Calculated properties

B2 YRh | rVV10 | unit-cell edge length a 3.455 angstrom [expt.: a = 3.41 Å (CsCl type, 298 K)]
LaNiC2 (Amm2) | revTPSS | unit-cell edge length a 3.958 angstrom | b lattice parameter 4.538 angstrom | c 6.106 angstrom [expt.: a = 3.957, b = 4.561, c = 6.199 Å (orthorhombic CeNiC2 type, 300 K, neutron powder diffraction, on the paper's own axes)]
copper antimonide (Cu$_2$Sb) (P4/nmm) | PBE+D3 | unit-cell edge length a 3.944 angstrom | c 6.067 angstrom [expt.: a = 3.99, c = 6.09 Å (Cu2Sb type)]
erbium aluminum oxide (Er$_3$Al$_5$O$_{12}$) (Ia$\bar{3}$d) | PBE+D3 | unit-cell edge length a 11.970 angstrom [expt.: a = 11.971 Å (102 K, diffraction)]
B20 CoSi (P213) | optB86b-vdW | unit-cell edge length a 4.416 angstrom [expt.: a = 4.442 Å (cubic B20, 300 K, powder x-ray diffraction)]
CsYTe$_3$O$_8$ (R$\bar{3}$) | r2SCAN+rVV10 | unit-cell edge length a 7.284 angstrom | c 28.860 angstrom [expt.: a = 7.377, c = 28.933 Å (298 K, diffraction)]
hafnium silicide (Hf$_3$Si$_2$) (P4/mbm) | r2SCANh | unit-cell edge length a 6.993 angstrom | c 3.673 angstrom [expt.: a = 6.988, c = 3.675 Å (X-ray diffraction)]
cubic SiP$_2$ | HSE06 hybrid DFT | unit-cell edge length a 5.689 angstrom [expt.: a = 5.707 Å (298 K, diffraction)]